1. Sc4SeTe5 [Cm, no. 8], nanosheet, layer count 1: rev-vdW-DF2 ionization energy 5.53 eV
2. (100) GeSi4 surface [C2/m, no. 12], slab thickness 11.3 Å, H-passivated: HSE06@PBE ionization energy 5.14 eV
3. SnGePI [Pmn21, no. 31], nanosheet, 2-layer slab: rev-vdW-DF2 (remark: doubtful: the k-points may have missed a band edge, or a crossing of bands) ionization energy 5.41 eV
4. (110) Ba2S3 surface [I41md, no. 109], t_film = 4.2 Å: GGA-PBEsol ionization energy 4.23 eV
5. H2NiO2 [P-3m1], sheet, 3 layers: r2SCAN+rVV10 ionization energy 2.83 eV
6. Sb4TeS5, nanosheet: DFT-LDA (remark: doubtful) ionization energy 5.24 eV
7. Mg4PBr5 [P-62m], (10-10) surface, 6.8 Å film: PBE0@PBE ionization energy 6.75 eV
8. RbBH4, (001) film, about 10 Å thick (on the ordered crystal's own axes), with F for the outermost H: optB88-vdW ionization energy 6.53 eV
9. cadmium germanium diarsenide (CdGeAs2), (110) slab, film thickness ~8 Å, plane indexed on the ordered lattice: revPBE ionization energy 4.86 eV
10. (100) Ga3PAs2 surface [Pmn21, no. 31], t_film = 5.9 Å: HSE06@PBE ionization energy 5.51 eV
11. (10-10) wurtzite magnesium telluride surface, t_film = 7.9 Å: HSE06@PBE ionization energy 6.36 eV
12. (11-20) InGa2As2Sb surface [P3m1, no. 156], t_film = 8.5 Å: GGA-PBE ionization energy 4.77 eV
13. (010) PbHfS3 surface [Pnma, no. 62], t_film = 5.7 Å: GGA-PBE ionization energy 5.76 eV
14. (100) t-hafnium(IV) oxide surface, t_film = 7.2 Å: GGA-PBEsol ionization energy 5.96 eV
15. zirconium titanate (ZrTiO4) [P21212, no. 18], (010) surface plane, t_film = 10.3 Å: HSE ionization energy 7.74 eV
16. rhombohedral tungsten(IV) sulfide, nanosheet, 2-layer slab: r2SCAN+rVV10 (remark: doubtful) ionization energy 5.39 eV; vs measured: WS2 (R3m): ionisation energy 5.74 eV (film, 1 layer)
17. (100) GeSc2Se2Te2 surface [Imm2, no. 44], t_film = 5.7 Å: rVV10 ionization energy 4.90 eV
18. Janus SnSSe [P3m1, no. 156], nanosheet, layer count 1: optB88-vdW (remark: doubtful) ionization energy 6.54 eV
19. (11-20) GaAl2AsSb2 surface [P3m1, no. 156], t_film = 4.3 Å: GGA-PBE ionization energy 5.16 eV
20. (001) alpha-cristobalite germanium(IV) oxide surface, t_film = 7.2 Å: vdW-DF ionization energy 8.00 eV
21. W2MoS5Se [Cm, no. 8], nanosheet, layer count 1: PBE+D3(BJ) (remark: doubtful) ionization energy 5.79 eV
22. (11-20) O3-NaScO2 surface [R-3m, no. 166], t_film = 9.4 Å: RPBE ionization energy 4.09 eV
23. (110) NaCl-type thallium monobromide surface, t_film = 4.6 Å: PW91 ionization energy 5.73 eV
24. (11-20) MgZnO2 surface [P3m1, no. 156], t_film = 6.5 Å: PBEsol+D3(BJ) ionization energy 5.66 eV